DFT results

B₂NP [P6̄m2, #187] (pressurized to 1 GPa) was studied in PBE+D3(BJ), where its cell parameter a equals 2.910 Å, its c-axis length equals 6.880 Å, its ρ equals 2.192 g/cm³, its average nearest-neighbour interatomic distance equals 1.680 Å, its minimum first-shell distance around P equals 1.680 Å and its longest P bond length in the first coordination shell equals 1.680 Å.

O₄TiZr [Cmmm, #65] ((001) plane strained biaxially by +2%) was studied in GGA-PBE, where its hole effective mass mh* harmonically averaged over directions equals 2.787 m₀, its E_strain equals 8.859 meV per atom and its half-trace of the in-plane stress tensor (compression negative) equals 6.093 GPa.

Within GGA-PBEsol, Cd₂SeTe [P4̄m2, #115] is found to have a calculated direct band gap of 0.403 eV.

HfMg₂O₆Ti [Pmm2, #25] was studied in GGA-PBE, where its electron effective mass m* equals 0.50 m₀.

Within GGA-PBE, BaSrO2 [R-3m] (-4.5% biaxial strain in the (0001) plane) is found to have a strain component in the direction normal to (0001) of 3.005 %.

Within GLLB-SC, Hg2ClI [I4mm] is found to have an electron effective mass m* of 0.35 m₀.

YBiTe2 [P3m1] (+5.4% shear strain between [1-100] and [0001]) was studied in DFT-LDA, where its calculated E_gap equals 0.00 eV.

Mo₃ReS₈ [Pmm2, #25] was studied in PBE+D3(BJ), where its cell parameter a equals 3.134 Å, its unit cell dimension b equals 12.05 Å, its c-axis length equals 5.451 Å, its ρ equals 5.894 g/cm³ and its average nearest-neighbour interatomic distance equals 2.392 Å.

Cs₂F₆Pd [Fm3̄m, #225] was studied in GGA-PBEsol, where its electron effective mass m* equals 3.11 m₀.

Within optB88-vdW, IrLaSi₃ [I4mm, #107] ((001) plane strained biaxially by -3%) is found to have an average DOS within approximately ±0.2 eV of the Fermi level of 0.295 states/eV per atom, an E_strain of 24.31 meV per atom and a half-trace of the in-plane stress tensor (compression negative) of -7.228 GPa.

HgPb₂S₃ [P3̄m1, #164] was studied in DFT-LDA (remark: doubtful: the gap is so narrow that the bands may be inverted), where its hole effective mass mh* harmonically averaged over directions equals 0.257 m₀.

CuNi [P6̄m2, #187] ((0001) plane strained biaxially by -2%) was studied in GGA-PBE (remark: doubtful), where its calculated E_gap equals 0.00 eV.

Measurements on AsO4Y (I41/amd) find a volume of 12.40 Å³/atom (diffraction). chernovite-(Y) (AsO₄Y) was studied in PET-MAD-S 1.6+D3(BJ) (machine-learned potential), where its mean atomic volume equals 13.0 Å3/atom.

Within SevenNet-0 (machine-learned potential), MgO₂Zn [Cm, #8] (uniaxial [001] strain of +1.5%) is found to have an E_strain of 1.000 meV per atom and a σ (uniaxial, tension positive) of 1.750 GPa.

Within GGA-PBE, InGaScAlO6 [R3] is found to have a calculated direct band gap of 3.186 eV.

Within GGA-PBEsol, KO₆ScTi₂ [I4̄2m, #121] is found to have an electron effective mass m* of 1.26 m₀.

Within GGA-PBEsol, BaO₆Ru₂Sr [P4/mmm, #123] ((001) plane strained biaxially by -1.5%) is found to have a cell parameter a of 3.888 Å, a c-axis length of 7.985 Å, a ρ of 7.197 g/cm³, an average nearest-neighbour interatomic distance of 2.115 Å, a minimum first-shell distance around Sr of 2.741 Å and a longest Sr bond length in the first coordination shell of 2.749 Å.

Experimentally, F4LaRb (Pnma) has a volume of 16.84 Å³/atom (295 K, diffraction). F₄LaRb [R3̄m, #166] was studied in MACE-MPA-0+D3(BJ) (machine-learned potential), where its mean atomic volume equals 19.4 Å3/atom.

Within GGA-PBEsol, a 2D sheet of Bi₂InSb₃Se₉ is found to have an average nearest-neighbour interatomic distance of 2.793 Å, a vertical distance between the top and bottom atoms of 6.898 Å, a cell parameter a of 4.020 Å, a unit cell dimension b of 20.96 Å and a Se-site bond distance averaged over the first neighbor shell of 2.885 Å.

Within GFN1-xTB (tight binding), GeN₄Si₂ [Pm, #6] (remark: doubtful) is found to have an electron effective mass m* of 1.32 m₀.

Within PET-MAD-S 1.6 (machine-learned potential), HfMgO₇Si₂ [C2, #5] ((010) plane strained biaxially by -2.4%) is found to have a mean atomic volume of 11.1 Å3/atom.

Al₂BaHfO₆ [Imm2, #44] was studied in r²SCAN, where its hole effective mass mh* harmonically averaged over directions equals 1.237 m₀.

LaO₆SbTi [P312, #149] was studied in SevenNet-l3i5 (machine-learned potential), where its E_f equals -2.62 eV/atom.

Within r²SCAN, L11 PtCu [R-3m] (+0.5% biaxial strain in the (0001) plane) is found to have a mean atomic volume of 13.7 Å3/atom.